How well do first-principles methods describe β-C2H2CaO4?

Volume
- calculated, r²SCAN+rVV10: 11.42 Å³/atom
- lab: 11.85 Å³/atom (100 K, diffraction)